{"compound": "Zn₄SSe₃", "space_group": "P3m1", "method": "r2SCAN", "volume [Å³ per atom]": 21.9}
{"compound": "Al₂InGaO₆", "space_group": "R3", "method": "PBEsol", "formation energy [eV per atom]": -2.43}
{"compound": "HfZr₂S₆", "system": "nanosheet, uniaxially strained in-plane by +0.75%, normal to a shortest lattice vector", "method": "HSE06@PBE", "electron affinity [eV]": 4.80}
{"compound": "TaW3", "space_group": "P2/m", "method": "PBEsol", "calculated band gap [eV]": 0.00}
{"compound": "MgCd3Hg3Te7", "space_group": "R3m", "method": "PET-OMat-S (machine-learned potential)", "bulk modulus [GPa]": 33}
{"compound": "RuCuNi", "space_group": "I4mm", "method": "PBEsol", "resistivity times mean free path, ρλ (in the basal plane) [10⁻¹⁶ Ω m²]": 5.237, "resistivity times mean free path, ρλ (along c) [10⁻¹⁶ Ω m²]": 8.494}
{"compound": "CoCu", "space_group": "Cmmm", "system": "P = 5 GPa", "method": "r2SCAN", "net magnetic moment [μB per atom]": 0.87}
{"compound": "Be3ZnS3Se", "space_group": "R3m", "method": "PET-OMat-S (machine-learned potential)", "bulk modulus [GPa]": 79}
{"compound": "AsGa₂AlN₄", "space_group": "Pm", "method": "PBEsol", "volume [Å³ per atom]": 11.8}
{"compound": "GeO₂", "space_group": "P6₃22", "method": "PBE", "calculated band gap [eV]": 3.10, "experimental value": "GeO2 (rutile, P42/mnm): band gap 4.6 eV"}
{"compound": "Eu₂OsFe₃", "space_group": "P6₃/mmc", "method": "PBE+U", "volume [Å³ per atom]": 18.1}
{"compound": "As₂S₃", "system": "nanosheet", "method": "PBEsol", "ionization potential [eV]": 5.45}
{"compound": "InGaAl₂AsP₂Sb", "space_group": "Pm", "system": "shear strain of +1.5% between the [001] and [010] directions", "method": "HSE06@PBE", "calculated smallest direct gap [eV]": 0.938}
{"compound": "CdZn₂S₃", "space_group": "P3m1", "system": "ε_biax = +2.4% in the (0001) plane", "method": "PBE0", "calculated smallest direct gap [eV]": 3.091}
{"compound": "AlW₂VO₈", "space_group": "P2/c", "method": "r2SCAN", "net magnetic moment [μB per atom]": 0.00}
{"compound": "MgCdS₂", "space_group": "P4/mmm", "method": "PET-MAD-S 1.6 (machine-learned potential)", "volume [Å³ per atom]": 19.1}
{"compound": "NbMoN₂", "space_group": "P3̄m1", "system": "ε_biax = +3% in the (112̄0) plane", "method": "PET-OMAD-S (machine-learned potential)", "volume [Å³ per atom]": 10.6}
{"compound": "HfTiO4", "space_group": "P21", "system": "+3% uniaxial strain along [001]", "method": "PBEsol", "energy relative to the unstrained cell [meV/atom]": 6.635, "uniaxial stress, positive in tension [GPa]": 7.286}
{"compound": "In₃B₃N₅As", "space_group": "P3m1", "method": "revPBE", "density of states within about 0.4 eV of the Fermi level [states/eV per atom]": 0.170}
{"compound": "GeSi5N8", "space_group": "I-4", "method": "revPBE", "volume [Å³ per atom]": 10.2}
{"compound": "Ti₂CN", "space_group": "R3̄m", "system": "ε_biax = +2.25% in the (0001) plane", "method": "GFN1-xTB (tight binding)", "energy relative to the unstrained cell [meV/atom]": 13.60, "mean in-plane stress, positive in tension [GPa]": 9.415}
{"compound": "YIn2Al2N5", "space_group": "Cm", "system": "-1% uniaxial strain along [010]", "method": "PBE", "mean electron effective mass [electron masses]": 0.22}
{"compound": "KMgBi", "space_group": "P4/nmm", "system": "shear strain of +0.75% between the [100] and [001] directions", "method": "r2SCAN0", "calculated smallest direct gap [eV]": 1.870, "experimental value": "unstrained KMgBi (P4/nmm): band gap 0.02 eV (single crystal, 5.2 K, scanning tunnelling spectroscopy)"}
{"compound": "Cd3HgZn2Se6", "space_group": "P3m1", "system": "+1.5% biaxial strain in the (0001) plane", "method": "Stillinger-Weber (force field)", "energy relative to the unstrained cell [meV/atom]": 4.260, "mean in-plane stress, positive in tension [GPa]": 1.725}